Simulation summary

Within r2SCAN, tetragonal Ru3TaSi2 (space group P4/mmm) is found to have a density of states within about 0.4 eV of the Fermi energy of 0.479 states/eV per atom.
Mg2AuAg (space group Fm-3m) (started as I4/mmm) was studied in r2SCAN, where its ρ_calc equals 8.322 g/cm³, its average nearest-neighbor distance equals 2.840 Å, its a equals 6.558 Å and its minimum nearest-neighbour distance for Au equals 2.840 Å.
Within LDA, monoclinic Sn4Te3S2Se3 (space group Cm) is found to have a density of states within about 0.4 eV of the Fermi energy of 0.319 states/eV per atom.
Within mTASK, orthorhombic MoLaN3 (space group Pmc2_1) (uniaxially strained by -0.8% along [010]) is found to have a computed band-gap energy of 1.11 eV.
orthorhombic CdSi (space group Cmcm) was studied in r2SCAN, where its ρ_calc equals 5.207 g/cm³, its average nearest-neighbor distance equals 2.485 Å, its a equals 4.614 Å, its lattice parameter b equals 10.22 Å, its lattice constant c equals 3.801 Å and its Cd-site bond length averaged over the 6 nearest neighbours equals 2.997 Å.
monoclinic CuLi5O4 (space group C2/m) was studied in MACE-MPA-0 (machine-learned potential), where its wavenumber of the lowest-lying optical phonon at the Brillouin zone centre (negative if imaginary) equals 241.9 1/cm.
orthorhombic AlGa2In2P5 (space group Imm2) was studied in r2SCANh, where its computed band-gap energy equals 2.33 eV.
Ra2LaOsO6 (space group Fm-3m) was studied in PBEsol (remark: not the ground state), where its volume equals 15.9 Å3/atom.
wurtzite BeTe (space group P6_3mc) (2 GPa) was studied in HSE06, where its computed min. direct gap equals 3.646 eV. In experiments on BeTe (F-43m) at ambient pressure, the smallest direct gap is 4.2 eV.
wurtzite CdS (space group P6_3mc) (uniaxially strained by +1% along [0001]) was studied in HSE06, where its computed min. direct gap equals 2.190 eV. When unstrained CdS (P63mc) is measured, the band gap is 2.42 eV.
tetragonal Zn2Au3Ta (space group P4/mmm) was studied in PBEsol, where its c-axis resistivity–mean free path product equals 17.17 10⁻¹⁶ Ω m².
Within HSE06, BaAg2AlS4 (space group I222) is found to have a density of states within about 0.2 eV of the Fermi energy of 0.309 states/eV per atom.
Al3AsSb2 (space group P3m1) (-2.4% biaxial strain in the (0001) plane) was studied in r2SCAN, where its wavenumber of the lowest-lying optical phonon at the Brillouin zone centre (negative if imaginary) equals 49.19 1/cm, its lattice thermal conductivity at room temperature, averaged over x, y and z equals 39.53 W/(m K), its 300 K lattice thermal conductivity (LTC) transverse to the c axis equals 41.58 W/(m K) and its average κ_L at room temperature (isotopically pure) equals 40.36 W/(m K).
orthorhombic IrRuY (space group Imma) ((001) plane strained biaxially by -1.5%) was studied in LDA, where its density of states within about 0.2 eV of the Fermi energy equals 0.958 states/eV per atom.
Within r2SCAN, Ni9In2Sb (space group P-3m1) is found to have a ρ_calc of 9.677 g/cm³, an average nearest-neighbor distance of 2.593 Å, an a of 5.224 Å, a lattice constant c of 6.386 Å, an average nearest-neighbor distance around In (CN = 12) of 2.616 Å and an average nearest-neighbor distance around Sb (CN = 12) of 2.600 Å.
Within SCAN, IrNiCuAl (space group F-43m) (on the lattice of IrPtCuAl) is found to have a magnetic moment of 0.05 μB per atom.
Within r2SCAN+D3(BJ), monoclinic BiSbTe5 (space group Cm) (uniaxially strained by -2% along [010]) is found to have a wavenumber of the lowest-lying optical phonon at the Brillouin zone centre (negative if imaginary) of 32.03 1/cm.
Within PBEsol, cubic ZnAuTiMg (space group F-43m) is found to have a ΔE_f of -0.34 eV atom⁻¹.
Au5Cu3 (space group P4/mmm) was studied in EAM (force field), where its K_0 equals 140 GPa.
tetragonal FeNi3 (space group I4/mmm) was studied in LDA, where its density of states within about 0.4 eV of the Fermi energy equals 0.953 states/eV per atom, its spin polarization near the Fermi level equals -57.01 % and its largest on-site spin moment equals 2.885 Bohr magnetons. When FeNi3 (Cu3Au type (L1_2), Pm-3m) is measured, the ordered moment is 2.97 μB (for Fe, 298 K, neutron diffraction and magnetization).
Within DD-RSH-CAM, rhombohedral InBiO3 (space group R3c) is found to have a computed band-gap energy of 5.00 eV.
tetragonal Bi3PdZr2 (space group P-4m2) (at the lattice parameters of Zr2PdSb3) was studied in HSE06, where its density of states within about 0.2 eV of the Fermi energy equals 0.400 states/eV per atom.
monoclinic Zn3MgCdS2Te3 (space group Cm) was studied in r2SCAN+rVV10, where its CBM effective mass equals 0.16 mₑ.
Mg2ZnCdTe4 (space group Pm) (+2.4% biaxial strain in the (001) plane) was studied in SCAN, where its computed band-gap energy equals 1.63 eV.